DFT results

Calculations on the scandium sodium tin sulfide ScNaSnS$_4$ [Imma] with HSE06 yield a theoretical electronic band gap of 1.47 eV. With PBEsol+DMFT, we obtain for Fe$_3$As$_2$O$_8$ [P$\bar{1}$] (+1% biaxial strain in the (001) plane) a largest lasting magnetic moment of any d shell in the paramagnetic regime of 3.872 Bohr magnetons and a highest instantaneous on-site magnetic moment of the d electrons of 3.890 Bohr magnetons. With MACE-MPA-0 (machine-learned potential), we obtain for ZrTiV$_2$Pd$_{12}$ intermetallic [I4/mmm] a volume of 15.4 Å^3/atom. With WC, we obtain for magnesium oxide [Pm$\bar{3}$m] a volume of 9.2 Å^3/atom. Experiment gives MgO (Fm-3m) a volume of 9.33 Å³/atom (298 K, diffraction). Calculations on SmZn2Ge2 [I4/mmm] with PBEsol+SOC yield a near-Fermi-level density of states (DOS, window half-width ≈ 0.2 eV) of 1.934 states/eV per atom, a largest atomic spin magnetic moment of 5.434 Bohr magnetons and a maximum absolute site-resolved orbital moment m$_{orb}$ of 1.689 Bohr magnetons. With SevenNet-0 (machine-learned potential), we obtain for LiNbO3-type magnesium titanate [R3c] (+1.5% uniaxial strain along [1-100]) an E$_{strained}$ − E$_{unstrained}$ of 1.344 meV per atom and an applied uniaxial stress (σ > 0 for tension) of 2.704 GPa. Calculations on CoPtNi$_2$Al$_4$ intermetallic [I4mm] with r²SCAN yield a formation enthalpy of -0.71 eV atom⁻¹. With CHGNet 0.3.0 (machine-learned potential), we obtain for the hafnium zirconium oxide HfZr$_2$O [C2] (at 9 GPa) a volume of 16.9 Å^3/atom. With PBEsol+DMFT, we obtain for Ta3MoN2 [P3m1] (+1.5% biaxial strain in the (0001) plane) a largest lasting magnetic moment of any d shell in the paramagnetic regime of 0.126 Bohr magnetons, a highest instantaneous on-site magnetic moment of the d electrons of 1.778 Bohr magnetons and a ratio of the quasiparticle effective mass to the band mass of 1.059. With HSE06, we obtain for Ge2Si2C [Imm2] (-3.6% biaxial strain in the (100) plane) a theoretical electronic band gap of 0.00 eV. With SevenNet-l3i5 (machine-learned potential), we obtain for MoNi$_5$ intermetallic [P$\bar{6}$2m] a volume of 11.5 Å^3/atom. Calculations on CuPt$_2$IrAl$_4$ intermetallic [Cmmm] with LDA yield a near-Fermi-level density of states (DOS, window half-width ≈ 0.2 eV) of 0.368 states/eV per atom. Calculations on the tantalum niobium sulfide TaNbS$_4$ [P$\bar{3}$m1] (+2% biaxial strain in the (0001) plane, other dimensions held) with HSE12s yield a theoretical electronic band gap of 0.00 eV. With r²SCAN, we obtain for Si5C2Sn3 [Cm] (+2% uniaxial strain along [010]) (remark: doubtful: the k-mesh, or the interpolation on it, may be too coarse) an E$_{strained}$ − E$_{unstrained}$ of -0.113 meV per atom and an applied uniaxial stress (σ > 0 for tension) of -0.449 GPa. Calculations on W$_2$CoAl$_3$ intermetallic [R$\bar{3}$m] (+3% biaxial strain in the (0001) plane) with r²SCAN yield a near-Fermi-level density of states (DOS, window half-width ≈ 0.2 eV) of 0.289 states/eV per atom, an E$_{strained}$ − E$_{unstrained}$ of 30.86 meV per atom and an average in-plane stress (tensile positive) of 11.66 GPa. Calculations on the iridium molybdenum oxide IrMoO$_5$ [Amm2] with PBEsol yield a volume of 12.9 Å^3/atom.